Calculated properties

Task: estimate the MACE-MPA-0 (machine-learned potential) result for Hf7ZrV6Fe6W4 (R3m).
Answer: shear modulus (Hill average) 61.03 GPa, Young's modulus (Hill average) 163.3 GPa, highest zone-centre vibration of the computed cell 276.8 cm⁻¹, energy of mixing from Zr4V3Fe3W2 and Hf4V3Fe3W2 in the R-3m structure -0.326 meV/atom, Poisson's ratio (Hill average) 0.338 and longitudinal speed of sound in a polycrystal 4.628 km/s

Task: estimate the MACE-MPA-0 (machine-learned potential) result for Cu2SnBi (P-3m1).
Answer: shear modulus (Hill average) 21.17 GPa, Young's modulus (Hill average) 57.23 GPa, elastic constant C11 89.65 GPa, elastic constant C12 61.39 GPa, elastic constant C13 45.47 GPa and elastic constant C33 95.33 GPa

Task: estimate the PET-OMat-S (machine-learned potential) result for La3CoAl3Si2 (P-62m).
Answer: shear modulus (Hill average) 46.68 GPa, Young's modulus (Hill average) 116.1 GPa, elastic constant C11 110.3 GPa, elastic constant C12 39.03 GPa, elastic constant C13 62.28 GPa and elastic constant C33 150.3 GPa

Q: What does PET-OMat-S+D3(BJ) (machine-learned potential) give for Cu3TaSSe3 (R3m)?
A: The shear modulus (Hill average) is 25.34 GPa, the Young's modulus (Hill average) is 63.57 GPa, the elastic constant C11 is 78.82 GPa, the elastic constant C12 is 26.40 GPa, the elastic constant C13 is 28.21 GPa and the elastic constant C33 is 66.00 GPa.

Task: estimate the SevenNet-l3i5 (machine-learned potential) result for Ti5Zn2Ga5 (C2/m).
Answer: shear modulus (Hill average) 35.15 GPa, Young's modulus (Hill average) 95.51 GPa and Poisson's ratio (Hill average) 0.359

Task: estimate the PBEsol result for RbKMg2BiSb (Imm2).
Answer: shear modulus (Hill average) 13.26 GPa, Young's modulus (Hill average) 33.00 GPa, highest zone-centre vibration of the computed cell 258.0 cm⁻¹, energy of mixing from RbKMg2Bi2 and RbKMg2Sb2 in the P4mm structure 1.357 meV/atom, Poisson's ratio (Hill average) 0.244 and longitudinal speed of sound in a polycrystal 3.057 km/s

Q: What does PET-OMAD-S (machine-learned potential) give for La2AlGa (Cmcm)?
A: The shear modulus (Hill average) is 35.11 GPa, the Young's modulus (Hill average) is 87.63 GPa, the highest zone-centre vibration of the computed cell is 318.9 cm⁻¹, the energy of mixing from LaAl and LaGa in the Cmcm structure is -36.70 meV/atom, the Poisson's ratio (Hill average) is 0.248 and the longitudinal speed of sound in a polycrystal is 4.080 km/s.

Task: estimate the PBEsol result for cubic Mg2Si.
Answer: shear modulus (Hill average) 46.91 GPa, Young's modulus (Hill average) 110.3 GPa, elastic constant C11 119.7 GPa, elastic constant C12 25.23 GPa, elastic constant C44 46.69 GPa and Poisson's ratio (Hill average) 0.176
Experiment gives it a shear modulus of 47.6 GPa (single crystal, isotropic average of measured single-crystal elastic constants), a Young's modulus of 120 GPa (antifluorite), a C11 of 121 GPa, a C12 of 22 GPa (single crystal, 298 K, adiabatic), a C44 of 46.4 GPa (sound velocities) and a Poisson's ratio of 0.18.

Q: What does SevenNet-0 (machine-learned potential) give for Mo6CoRh (Pm-3)?
A: The shear modulus (Hill average) is 67.18 GPa, the Young's modulus (Hill average) is 186.4 GPa, the highest zone-centre vibration of the computed cell is 241.0 cm⁻¹, the energy of mixing from Mo3Rh and Mo3Co in the Pm-3n structure is 19.61 meV/atom, the Poisson's ratio (Hill average) is 0.387 and the longitudinal speed of sound in a polycrystal is 6.020 km/s.

Task: estimate the MEAM (force field) result for NiAl5 (P-3m1).
Answer: shear modulus (Hill average) 30.44 GPa, Young's modulus (Hill average) 82.18 GPa, elastic constant C11 124.5 GPa, elastic constant C12 74.51 GPa, elastic constant C13 70.35 GPa and elastic constant C33 141.9 GPa

Task: estimate the PET-OMat-S (machine-learned potential) result for Cs2RbI3Br6 (C2/m).
Answer: shear modulus (Hill average) 3.10 GPa, Young's modulus (Hill average) 8.10 GPa, highest zone-centre vibration of the computed cell 169.2 cm⁻¹, energy of mixing from CsIBr2 and RbIBr2 in the R-3m structure 0.451 meV/atom, Poisson's ratio (Hill average) 0.307 and longitudinal speed of sound in a polycrystal 1.693 km/s

Task: estimate the MACE-MPA-0 (machine-learned potential) result for Sc3Hf3MnTe2 (P-62m).
Answer: shear modulus (Hill average) 34.29 GPa, Young's modulus (Hill average) 87.47 GPa, elastic constant C11 104.0 GPa, elastic constant C12 51.27 GPa, elastic constant C13 42.13 GPa and elastic constant C33 106.1 GPa